| formula | symmetry | case | method | remark | computed bandgap energy [eV] | observed |
|---|---|---|---|---|---|---|
| TiAl3-type Ga3Ta | - | +2% biaxial strain in (001), no Poisson relaxation | PBEsol | - | 0.00 | - |
| AlGa5P6 | Cm | +3% equibiaxial strain in (001) | HSE06@PBE | - | 1.77 | - |
| Ga2LiPd | P4/mmm | ordered P4/mmm structure with 67% unlike-atom pairs | PBEsol | - | 0.00 | - |
| ordered In0.5Sc0.5N | P3m1 | - | GW (G₀W₀@PBE) | - | 2.18 | - |
| C2GeTi4Zn | P-6m2 | +2% equibiaxial strain in (10-10) | PBEsol | - | 0.00 | - |
| HfMoO5 | Pm | -1.5% equibiaxial strain in (001) | PBEsol | - | 0.65 | - |
| HfPtS2Se2 | Pm | uniaxially strained by -2% along [010] | GW (G₀W₀@PBE) | - | 1.06 | - |
| 3C-carborundum | F-43m | +3% equibiaxial strain in (001) | GW (G₀W₀@PBE) | - | 1.62 | unstrained SiC (3C, F-43m): band gap = 2.36 eV (298 K) |
| Al3PAs2 | I-4m2 | +1.2% uniaxial strain along [001] | HSE06@PBE | - | 2.10 | - |
| ordered Cd0.5Hg0.5S0.5Te0.5 | Pmm2 | +1% equibiaxial strain in (001) | r2SCAN | - | 0.17 | - |
| H4Na2Pt | I4/mmm | - | HSE06 | - | 3.25 | - |
| ordered GeS0.5Te0.5 | Cm | -3% equibiaxial strain in (100) | HSE06@PBE | - | 0.21 | - |
| CNTaW | Pmn21 | - | r2SCAN | - | 0.00 | - |
| CaCl2-type CaBr2 | Pnnm | - | GW (G₀W₀@LDA) | - | 6.77 | - |
| AlRh4SbZr2 | R-3m | - | PBE | - | 0.00 | - |
| Cd5Cu2 | P63/mmc | uniaxially strained by +0.75% along [0001] | r2SCAN | - | 0.00 | - |
| MgTe | Fm-3m | +2% uniaxial strain along [111] | LDA (VWN) | - | 0.29 | unstrained MgTe (F-43m): band gap = 3.67 eV (2 K) |
| LuGaO3 | C2/m | - | PBEsol | - | 3.23 | - |
| ordered HfBr1.5Cl1.5 | Cm | - | PBE+D3(BJ) | - | 0.00 | - |
| fcc nickel | - | +0.75% [110]/[001] shear strain | PBE | - | 0.00 | unstrained Ni (Fm-3m): band gap = 0 eV (a metal, no gap) |
| BiSbTe3 | R3m | - | LDA | doubtful: the gap is so narrow that the bands may be crossed or inverted | 0.07 | - |
| AlGaN3Sc | I4mm | -2% equibiaxial strain in (001) | HSE06 | - | 1.91 | - |
| GeSc2Se2Te2 | Imm2 | uniaxially strained by -3% along [001] | PBE | - | 0.16 | - |
| moncheite (platinum ditelluride) | - | -0.5% equibiaxial strain in (10-10) | PBE | - | 0.00 | PtTe2 (1T monolayer, P-3m1): band gap = 0.51 eV (monolayer, film, scanning tunneling spectroscopy) |
| CuNi | P4/nmm | - | PBEsol | - | 0.00 | - |
| GeO8Sc4 | C2/m | at the lattice parameters of Ga4GeO8 | HSE06 | - | 5.40 | - |
| CaMnO3 (calcium manganese oxide) | R-3 | - | PBE | - | 1.72 | CaMnO3 (Pnma): optical gap = 1.55 eV (at room temperature, from the onset of optical conductivity) |
| Al2N3Y | Cmc21 | - | HSE06@PBE | - | 3.63 | - |
| ordered In0.75Ga0.25P | P-4m2 | +1.6% equibiaxial strain in (001) | HSE06@PBE | - | 1.13 | In0.75Ga0.25P (P63mc): band gap = 1.6 eV (nanostructure, 10 K, photoluminescence assigned to band-to-band emission) |
| AlCoCuRu | F-43m | - | LDA | - | 0.00 | - |
| Ni3Zn3Ge2 | Pmm2 | - | r2SCAN | - | 0.00 | - |
| In3Ni | Immm | - | PBEsol | - | 0.00 | - |